DFT results

r2SCAN+D3(BJ) predicts that rhombohedral PtTe (space group No. 166) (+1.6% biaxial strain in the (0001) plane) has a cell length a of 4.019 Å, a length of lattice vector c of 19.79 Å, a calculated density of 11.62 g/cm³, an average nearest-neighbor distance of 2.613 Å, a minimum distance from Pt to its nearest neighbors of 2.613 Å and a longest Pt–neighbour distance in the first coordination sphere of 2.737 Å. Experimentally, unstrained PtTe (R-3m) has a = 3.953, c = 19.794 Å (single crystal, 200 K, single-crystal X-ray diffraction).
GGA-PBEsol gives VPd2Cu (space group I4/mmm) a cell length a of 3.799 Å, a length of lattice vector c of 7.389 Å, a calculated density of 10.19 g/cm³ and an average nearest-neighbor distance of 2.650 Å.
GGA-PBEsol predicts that Cu2ZnSnSe4 (space group I-42m) (-2.4% uniaxial strain along [110]) has a cell length a of 5.596 Å, a length of lattice vector c of 11.47 Å, a calculated density of 5.798 g/cm³, an average nearest-neighbor distance of 2.410 Å, a minimum distance from Sn to its nearest neighbors of 2.581 Å and a longest Sn–neighbour distance in the first coordination sphere of 2.592 Å. Measurements on unstrained Cu2ZnSnSe4 (stannite, I-42m) find a = 5.681, c = 11.34 Å (300 K) and a density of 5.67 g/cm³ (298 K).
GGA-PBEsol predicts that orthorhombic InHBr (space group No. 71) has a cell length a of 4.332 Å, a cell length b of 4.705 Å, a calculated density of 4.158 g/cm³ and an average nearest-neighbor distance of 2.237 Å.
r²SCAN gives MnCo2Ge (space group Fm-3m) (+1.6% uniaxial strain along [111]) a cell length a of 5.703 Å, a calculated density of 8.793 g/cm³, an average nearest-neighbor distance of 2.458 Å, a minimum distance from Mn to its nearest neighbors of 2.460 Å, a longest Mn–neighbour distance in the first coordination sphere of 2.497 Å and an average Poisson strain of -0.348 %. As measured, unstrained MnCo2Ge (L2_1 Heusler, Fm-3m) has a = 5.743 Å (bulk).
r²SCAN predicts that monoclinic Sc₄SbTe₄ (space group No. 12) (-1% uniaxial strain along [001]) has a cell length a of 13.81 Å, a cell length b of 4.148 Å, a length of lattice vector c of 10.09 Å, a calculated density of 5.374 g/cm³, an average nearest-neighbor distance of 2.910 Å and a minimum distance from Te to its nearest neighbors of 2.896 Å.
r²SCAN predicts that monoclinic BaCa₃Zn₄Ge₄ (space group No. 12) (-0.8% uniaxial strain along [001]) has a cell length a of 18.89 Å, a cell length b of 4.311 Å, a length of lattice vector c of 7.391 Å, a calculated density of 4.852 g/cm³, an average nearest-neighbor distance of 2.720 Å and a minimum distance from Ca to its nearest neighbors of 3.158 Å.
r²SCAN predicts that tetragonal SrAuIn₂Ge (space group No. 107) (+1% uniaxial strain along [110]) has a cell length a of 4.570 Å, a length of lattice vector c of 11.85 Å, a calculated density of 7.879 g/cm³, an average nearest-neighbor distance of 2.812 Å, a minimum distance from Au to its nearest neighbors of 2.519 Å and a longest Au–neighbour distance in the first coordination sphere of 2.800 Å.
GGA-PBEsol predicts that tetragonal SbTe₃ (space group No. 123) has a cell length a of 4.411 Å, a length of lattice vector c of 6.330 Å, a calculated density of 6.803 g/cm³ and an average nearest-neighbor distance of 3.119 Å.
r²SCAN predicts that tetragonal Hf₄GaGe (space group No. 97) has a cell length a of 6.653 Å, a length of lattice vector c of 5.257 Å, a calculated density of 12.22 g/cm³, an average nearest-neighbor distance of 2.770 Å and a mean Ge–neighbor distance (10 nearest neighbors) of 2.798 Å.
r²SCAN predicts that triclinic Sr₄ZrPb₃O₁₂ (space group No. 2) has a cell length a of 5.850 Å, a cell length b of 5.957 Å, a length of lattice vector c of 8.318 Å, a calculated density of 7.191 g/cm³, an average nearest-neighbor distance of 2.208 Å and a minimum distance from Sr to its nearest neighbors of 2.489 Å.
GGA-PBEsol predicts that orthorhombic Fe₄SbAs (space group No. 74) has a cell length a of 5.351 Å, a cell length b of 5.368 Å, a length of lattice vector c of 11.62 Å, a calculated density of 8.358 g/cm³, an average nearest-neighbor distance of 2.456 Å and a mean Sb–neighbor distance (9 nearest neighbors) of 2.635 Å.
GGA-PBEsol predicts that rhombohedral K₂RbYI₆ (space group No. 146) has a cell length a of 8.610 Å, a length of lattice vector c of 22.22 Å, a calculated density of 3.540 g/cm³ and an average nearest-neighbor distance of 3.156 Å.
HSE06+D3 predicts that trigonal Ca₂Al₂Se₅ (space group No. 164) has a cell length a of 4.007 Å, a length of lattice vector c of 16.84 Å, a calculated density of 3.751 g/cm³ and an average nearest-neighbor distance of 2.526 Å.
r²SCAN gives orthorhombic Ti₂O (space group No. 63) a cell length a of 2.877 Å, a cell length b of 11.24 Å, a length of lattice vector c of 4.445 Å, a calculated density of 5.162 g/cm³ and an average nearest-neighbor distance of 2.091 Å. Experiment gives Ti2O (hexagonal, P-3m1) a density of 5 g/cm³ (X-ray density).
r2SCAN+rVV10 predicts that trigonal HfZrSe₂Te₂ (space group No. 164) has a cell length a of 3.847 Å, a length of lattice vector c of 13.09 Å, a calculated density of 6.760 g/cm³ and an average nearest-neighbor distance of 2.787 Å.
r²SCAN predicts that rhombohedral NaRuF₆ (space group No. 148) (remark: doubtful) has a cell length a of 5.231 Å. As measured, it has a = 5.31, c = 14.77 Å (powder XRD).
r²SCAN gives monoclinic TiRhCu (space group No. 15) (+1.5% biaxial strain in the (010) plane) a cell length a of 4.794 Å, a cell length b of 7.787 Å, a length of lattice vector c of 4.857 Å, a calculated density of 8.422 g/cm³, an average nearest-neighbor distance of 2.549 Å and a minimum distance from Rh to its nearest neighbors of 2.544 Å.
HSE gives orthorhombic YMoO₃ (space group No. 62) (+1.2% uniaxial strain along [001]) (remark: not the ground state) a cell length a of 5.745 Å, a cell length b of 7.806 Å, a length of lattice vector c of 5.461 Å, a calculated density of 6.316 g/cm³, an average nearest-neighbor distance of 2.131 Å and a minimum distance from Y to its nearest neighbors of 2.231 Å.
HSE predicts that trigonal SrBiAsO₆ (space group No. 149) (+1.2% biaxial strain in the (0001) plane) has a cell length a of 5.281 Å, a length of lattice vector c of 5.341 Å, a calculated density of 6.018 g/cm³, an average nearest-neighbor distance of 1.958 Å, a minimum distance from Sr to its nearest neighbors of 2.565 Å and a longest Sr–neighbour distance in the first coordination sphere of 2.565 Å.
r²SCAN predicts that SnPb3S3Se (space group R3m) has a cell length a of 4.232 Å, a length of lattice vector c of 41.48 Å, a calculated density of 7.091 g/cm³ and an average nearest-neighbor distance of 2.972 Å.
r²SCAN predicts that trigonal Sn₃Ge₄C (space group No. 156) (at 6 GPa) has a cell length a of 3.940 Å, a length of lattice vector c of 13.24 Å, a calculated density of 6.146 g/cm³, an average nearest-neighbor distance of 2.335 Å, a minimum distance from C to its nearest neighbors of 1.986 Å and a longest C–neighbour distance in the first coordination sphere of 1.986 Å.
r²SCAN predicts that tetragonal PdCuZnAl (space group No. 99) has a cell length a of 3.002 Å, a length of lattice vector c of 5.943 Å, a calculated density of 8.134 g/cm³ and an average nearest-neighbor distance of 2.559 Å.
r²SCAN gives MgAgCu2 (space group I4/mmm) a cell length a of 3.870 Å, a length of lattice vector c of 7.718 Å, a calculated density of 7.447 g/cm³ and an average nearest-neighbor distance of 2.733 Å.
r²SCAN gives TiNi3 (space group Fmmm) a cell length a of 5.033 Å, a cell length b of 5.034 Å, a length of lattice vector c of 7.234 Å, a calculated density of 8.117 g/cm³, an average nearest-neighbor distance of 2.516 Å and a mean Ti–neighbor distance (12 nearest neighbors) of 2.530 Å.
r²SCAN gives tetragonal CaSnS₂ (space group No. 123) (+3% biaxial strain in the (001) plane) a cell length a of 4.195 Å, a length of lattice vector c of 5.705 Å, a calculated density of 3.687 g/cm³, an average nearest-neighbor distance of 2.852 Å, a minimum distance from S to its nearest neighbors of 2.852 Å and a longest S–neighbour distance in the first coordination sphere of 2.966 Å.
HSE predicts that tetragonal Zn₄SeSPo₂ (space group No. 82) has a cell length a of 5.963 Å, a length of lattice vector c of 11.82 Å, a calculated density of 6.244 g/cm³, an average nearest-neighbor distance of 2.483 Å, a minimum distance from Zn to its nearest neighbors of 2.383 Å and a longest Zn–neighbour distance in the first coordination sphere of 2.738 Å.
r²SCAN gives orthorhombic Ca₂Mg₂Au₄AlGa (space group No. 21) a cell length a of 5.923 Å, a cell length b of 12.05 Å, a length of lattice vector c of 5.921 Å, a calculated density of 7.961 g/cm³, an average nearest-neighbor distance of 2.756 Å and a minimum distance from Al to its nearest neighbors of 2.616 Å.
r²SCAN gives beta-MoB₂ a cell length a of 3.014 Å, a length of lattice vector c of 20.86 Å, a calculated density of 7.136 g/cm³ and an average nearest-neighbor distance of 1.934 Å. When it is measured, a = 3.01 Å (synchrotron XRD at 0.3 GPa) and the density is 7.12 g/cm³ (rhomb).
r²SCAN gives cubic Mg₂SiO₄ (space group No. 227) a cell length a of 8.062 Å, a calculated density of 3.567 g/cm³, an average nearest-neighbor distance of 1.778 Å and a mean Si–neighbor distance (4 nearest neighbors) of 1.664 Å. Experimentally, it has a = 8.065 Å (γ, spinel type (ringwoodite), single crystal) and a density of 3.55 g/cm³ (ringwoodite (γ, spinel)).
r²SCAN predicts that Y2AgO2 (space group Fmmm) has a cell length a of 5.524 Å, a cell length b of 5.525 Å, a length of lattice vector c of 11.93 Å, a calculated density of 5.796 g/cm³, an average nearest-neighbor distance of 2.456 Å and a mean Y–neighbor distance (4 nearest neighbors) of 2.231 Å.
r²SCAN gives trigonal GaAlBAs₃ (space group No. 156) a cell length a of 3.808 Å, a length of lattice vector c of 9.463 Å, a calculated density of 4.642 g/cm³, an average nearest-neighbor distance of 2.269 Å, a minimum distance from Al to its nearest neighbors of 2.387 Å and a longest Al–neighbour distance in the first coordination sphere of 2.436 Å.